compound  space group  case  experiment  theory  remark  result
tin(II) bromide (SnBr2)  P-3m1  -  SnBr2 (Pnma): band gap 3.4 eV  r²SCAN+rVV10  -  computed Eg (direct) 2.239 eV
Tl3NbO4  I-42m  -  -  DFT-LDA  doubtful: it includes the strain energy of another functional's geometry  E_form -1.62 eV atom⁻¹
Zr2IrSi2  Immm  -  -  DFT-LDA  doubtful: it includes the strain energy of another functional's geometry  E_form -1.07 eV atom⁻¹
Bi2AcLi3  P-3m1  -  -  MS0  -  computed Eg (direct) 0.810 eV
PtNbTa  P4/nmm  -  -  SevenNet-l3i5 (machine-learned potential)  -  B0 190 GPa
MgAsP  Pna2_1  -  -  DFT (r2SCAN)  -  hole effective mass (harmonic mean over directions) 0.918 m_0
cesium hexafluorostannate (Cs2SnF6)  Fm-3m  -  -  DFT (PBEsol)  without LO-TO splitting  top zone-centre optical mode 540 1/cm
V2ScB6  P6/mmm  ordered, space group P6/mmm, 50% unlike pairs  -  hybrid DFT (HSE06)  -  computed energy band gap 0.00 eV
Au4Cu4Ru  I4/mmm  -  -  hybrid DFT (HSE06)  -  E_form 0.12 eV atom⁻¹
Sc4ZnAs4S  R3m  -0.5% uniaxial strain parallel to [11-20]  -  DFT (r2SCAN)  doubtful  average electron effective mass 3.63 m_0
ZnSr2GeN  P2_1/m  -  -  hybrid DFT (HSE06)  -  cell volume per atom 23.5 A^3/atom
CaC4O4  I41/amd  -0.8% uniaxial strain along [100]  -  hybrid DFT (HSE06)  -  cell volume per atom 13.6 A^3/atom
Ni2PdNbSi4  Pm  -  -  DFT (PBEsol)  -  cell volume per atom 13.1 A^3/atom
MoBi2O6  Aea2  -  -  DFT (r2SCAN)  doubtful: it includes the strain energy of another functional's geometry  E_form -1.78 eV atom⁻¹
TiPrGe  P4/nmm  -  -  r²SCAN+SOC  doubtful  near-Fermi-level density of states (DOS, window half-width ≈ 0.2 eV) 1.162 states/eV per atom
trirutile manganese antimonate  -  -  MnSb2O6 (P321): volume 11.75 Å³/atom (diffraction)  DFT (r2SCAN)  not the ground state  cell volume per atom 11.7 A^3/atom
CuTiSc2  P4/mmm  uniaxially strained by -1.5% along [001], zero transverse strain  -  vdW-DF3-opt2  -  computed energy band gap 0.00 eV
GaNbTiC  Pm  -  -  DFT (PBEsol)  -  E_form -0.72 eV atom⁻¹
RhFeBaO6  P312  at p = 1.5 GPa  -  DFT (PBEsol)  doubtful  length of lattice vector a 5.061 Å; lattice parameter c 5.485 Å; mass density 5.352 g cm⁻³; mean nearest-neighbor separation 1.925 Å
TaNbVWTe8  Cm  -  -  hybrid DFT (HSE06)  -  computed energy band gap 0.00 eV
D019 Co3Mo  P6_3/mmc  biaxial ε∥ = +0.5%, (0001) plane  -  PBEsol+SOC  -  near-Fermi-level density of states (DOS, window half-width ≈ 0.2 eV) 0.797 states/eV per atom; maximum local spin moment 0.340 Bohr magnetons; largest single-atom μ_orb (magnitude) 0.012 Bohr magnetons
TiCdN2  P3m1  -  -  rVV10  -  average electron effective mass 0.27 m_0
NbRe2S4Se2  P3m1  -  -  DFT (r2SCAN)  -  near-Fermi-level density of states (DOS, window half-width ≈ 0.2 eV) 0.680 states/eV per atom
CaTi2O4  Cmcm  +1.5% shear strain between [100] and [001]  -  PBEsol+DMFT  -  largest paramagnetic-state d-shell local moment at long times 0.223 Bohr magnetons; max. instantaneous d moment 1.335 Bohr magnetons; effective mass enhancement 1.442